Computed values

Task: estimate the vdW-DF result for a (11-20) slab of Al<sub>2</sub>NP in R3m (8.7 Å film).
Answer: ionization energy 5.1 eV

Q: What does r²SCAN give for NbVSn<sub>2</sub>O<sub>8</sub> in Immm?
A: The mean distance from Nb to its 6 nearest neighbours is 1.991 Å.

Q: What does GGA-PBE give for Ga at the Sn position (site 1 of 2) in ordered Mg<sub>0.5</sub>Cd<sub>0.5</sub>SnO<sub>3</sub> in R3 (1 in 8)?
A: The net spin moment of the cell is 1 μB and the largest spin moment on one atom is 0.120 μB.

Experiment gives Ag (Fm-3m) a mean surface energy of 1.14 J/m² (crystal-vapour).
Q: What does GGA-PBE give for the (0001) surface of hcp Ag in P63/mmc (12.0 Å film)?
A: The surface energy is 0.7 J/m2.

Q: What does LDA give for a neutral Ru vacancy (next to 1 Nb, 8 Ru and 3 Ta) in TaNbRu6 in C2/m (32-atom cell, from the pure elements)?
A: The formation energy is 2.5 eV.

In the lab, bulk RbBr (Fm-3m) shows an optical gap of 6.6 eV (lowest absorption peak).
Task: estimate the PBE+D3(BJ) result for a (110) slab of RbBr in Pm-3m (11.2 Å film).
Answer: computed band gap 3.9 eV

In the lab, Ge (Fd-3m) shows a bulk modulus of 77 GPa (298 K).
Task: estimate the PET-OMat-S (machine-learned potential) result for Ge.
Answer: bulk modulus 56 GPa

Q: What does MACE-MPA-0 (machine-learned potential) give for ordered Li<sub>0.5</sub>Na<sub>1.5</sub>O in Ibam?
A: The formation energy is -1.2 eV/atom.

Task: estimate the r²SCAN result for a neutral N vacancy (next to 3 Ga and 1 In) in In<sub>3</sub>GaN<sub>3</sub>As in P3m1 (32-atom cell, from the pure elements).
Answer: formation energy 1.8 eV

Task: estimate the GGA-PBEsol result for Al substituting for Ge in GeSiO4 in C2221 (1 in 4).
Answer: lattice constant a 7.192 Å, lattice constant b 7.203 Å, lattice constant c 7.014 Å, mean distance from the doped site to its 4 nearest neighbours 1.744 Å and change in volume per atom 3.563 %

Task: estimate the PBE+rVV10L result for Sn substituting for As in Al4P2AsSb in Pm (1 in 4).
Answer: computed widest gap near the Fermi level 0.292 eV and computed gap between filled and empty levels 0.000 eV

Q: What does GGA-PBEsol give for the (100) surface of ZrGeSb in P4/nmm (5.7 Å film)?
A: The work function is 4.2 eV.

Task: estimate the LDA result for ZnAsS in Pnma.
Answer: density of states within about 0.4 eV of the Fermi level 0.195 states/eV per atom

Task: estimate the PET-OMat-S (machine-learned potential) result for ZrTiN in Pmn2<sub>1</sub>.
Answer: bulk modulus 178 GPa

Q: What does PBE+D3(BJ) give for a sheet of BiSbTe3 in R3m (3 layers) (remark: doubtful)?
A: The electron affinity is 4.5 eV.

Q: What does r²SCAN give for Cu at the Si position (next to 3 Ni and 6 Pd) in PdNiSi in P31m (1 in 9)?
A: The substitution energy is 1.8 eV.

Q: What does MACE-MPA-0 (machine-learned potential) give for ordered Ga<sub>0.5</sub>Al<sub>0.5</sub>ScO<sub>3</sub> in R3?
A: The volume is 11 Å³/atom.

Task: estimate the GGA-PBEsol result for the (010) surface of RhWO2S2 in Cmmm (12.0 Å film).
Answer: density of states within about 0.2 eV of the Fermi level 0.655 states/eV per atom

Task: estimate the PBE+rVV10L+U result for a 2D sheet of ordered CrBr<sub>0.5</sub>Cl<sub>2.5</sub> (remark: doubtful).
Answer: electron affinity 4.6 eV

Task: estimate the r²SCAN result for a neutral Y vacancy in YB<sub>6</sub> in Pm-3m (28-atom cell, Y-rich) (remark: doubtful: it includes the strain energy of another functional's geometry).
Answer: formation energy 3.0 eV

Task: estimate the GGA-PBE result for a neutral Si vacancy (site 3 of 5) in ordered CoNiSi<sub>3.5</sub>Ge<sub>0.5</sub> in Fmm2 (24-atom cell).
Answer: density of states within about 0.4 eV of the Fermi level 0.339 states/eV per atom

Task: estimate the GGA-PBEsol result for the (001) surface of RuNiSi2 in P21 (13.7 Å film).
Answer: mean distance to the nearest neighbour 2.357 Å, distance between the film's outermost nuclei 12.10 Å and shortest distance between two atoms 2.326 Å

Q: What does LDA give for a neutral Ti vacancy in TiSnS<sub>4</sub> in P3m1 (24-atom cell, from the pure elements)?
A: The formation energy is 7.5 eV.

Q: What does GGA-PBE give for the (11-20) surface of ZnSiSe3 in R3c (6.5 Å film) (remark: doubtful: the cells may differ in a second way, such as a distortion that only some of them made, so their differences needn't come from the stated change)?
A: The surface energy is 0.0 J/m2.

Experimentally, CdS (P63mc) has a volume of 25.12 Å³/atom (diffraction).
Task: estimate the PET-OMat-S+D3(BJ) (machine-learned potential) result for wurtzite CdS.
Answer: volume 25 Å³/atom

Q: What does GGA-PBE give for Cd at the Ag position in Mg<sub>2</sub>AgZn in Fm-3m (1 in 8) (remark: doubtful)?
A: The substitution energy is 0.5 eV.

Q: What does LAK give for In<sub>2</sub>GaAs<sub>3</sub> in Cc (remark: doubtful: it includes the strain energy of another functional's geometry)?
A: The formation energy is -0.4 eV/atom.

Q: What does r²SCAN give for Se at the As position in AlAs (1 in 16)?
A: The lattice constant a is 5.673 Å, the mean distance from the doped site to its 4 nearest neighbours is 2.563 Å and the change in volume per atom is -0.182 %.

As measured, BaCd2P2 (P-3m1) has a = 4.402 Å (powder, Guinier X-ray diffraction).
Q: What does r²SCAN give for BaCd2P2 in P-3m1?
A: The lattice constant a is 4.426 Å and the lattice constant c is 7.601 Å.

Task: estimate the LDA result for As substituting for S (next to 3 Hf) in HfZrS2Se2 in P3m1 (under +2.4% of biaxial strain in the (0001) plane, 1 in 8) (remark: doubtful).
Answer: net spin moment of the cell 0.001 μB and largest spin moment on one atom 0.000 μB

In experiments on SiO2 (α-quartz), the formation enthalpy is -910.7 kJ/mol (298 K, assessed for consistency with phase equilibria).
Task: estimate the LDA result for moganite (SiO2) in C2/c (remark: doubtful: it includes the strain energy of another functional's geometry).
Answer: formation energy -3.0 eV/atom

Measurements on CdTe (F-43m) find a shear modulus of 14.2 GPa, a Young's modulus of 38.4 GPa, a C11 of 53.8 GPa (293 K), a C12 of 37.4 GPa (zinc blende, 298 K), a C44 of 20.4 GPa (cubic) and a Poisson's ratio of 0.41 (zincblende).
Q: What does SevenNet-l3i5 (machine-learned potential) give for CdTe?
A: The shear modulus (Hill average) is 11.59 GPa, the Young's modulus (Hill average) is 31.38 GPa, the elastic constant C11 is 44.73 GPa, the elastic constant C12 is 31.13 GPa, the elastic constant C44 is 16.58 GPa and the Poisson's ratio (Hill average) is 0.353.